triclinic H8N2O13P4Ti (space group P-1, No. 2) by r2SCAN+rVV10 => effective mass of electrons in the layer plane 18 mₑ, conduction-band density-of-states effective mass 19 mₑ, 300 K effective density of conduction-band states NC 2.1e+21 cm^-3, spacing of the two lowest CBs 0.00 eV, valence-band hole effective mass 28 mₑ, in-plane hole mass 19 mₑ
rhombohedral GaLaO3 by r²SCAN => Ga quadrupolar coupling constant CQ (absolute value) 2.79 MHz, highest Ga NQR frequency 1.40 MHz, principal EFG component Vzz at the O site 5.39 ×10²¹ V/m², asymmetry parameter of the electric field gradient at O 0.21, O quadrupolar coupling constant CQ (absolute value) 3.34 MHz, highest O NQR frequency 0.993 MHz [expt.: GaLaO3 (Pnma): quadrupole coupling = 2 MHz (for Ga, for ⁶⁹Ga, by solid-state NMR, on a powder)]
monoclinic Ba4GdO12Pt3 (space group C2/m, No. 12) by r²SCAN => first-neighbor distance r(Pt–O) 1.97 angstrom, first-neighbor distance r(Gd–O) 2.23 angstrom, first-neighbor distance r(Ba–O) 2.75 angstrom
trigonal CdCl9Mg2Rb3 (space group P-3m1, No. 164) by HSE => calculated band-gap energy 4.79 eV
tetragonal AlCo2Ir2ZnZr2 (space group P-4m2, No. 115) by r²SCAN => atomic volume 15.0 Å³/atom
hexagonal Ca3Ge2In3Rh (space group P-62m, No. 189) by r²SCAN => principal EFG component Vzz at the In site -9.06 ×10²¹ V/m², asymmetry parameter of the electric field gradient at In 0.40, In quadrupolar coupling constant CQ (absolute value) 169 MHz, highest In NQR frequency 27.8 MHz, principal EFG component Vzz at the Ge site -14.7 ×10²¹ V/m², asymmetry parameter of the electric field gradient at Ge 0.00
FeMgO4Si olivine by r2SCAN+U shifted to the HSE06 gap => a-axis refractive index at 589 nm 1.75, refractive index along the b axis at 589 nm 1.76, refractive index nc at 589 nm 1.76
orthorhombic Pd2Sn7Sr3 (space group Cmmm, No. 65) by r²SCAN => mean atoms-in-molecules (AIM) basin volume for Sr 20.1 Å³, mean atoms-in-molecules (AIM) basin volume for Pd 24.8 Å³, mean atoms-in-molecules (AIM) basin volume for Sn 30.7 Å³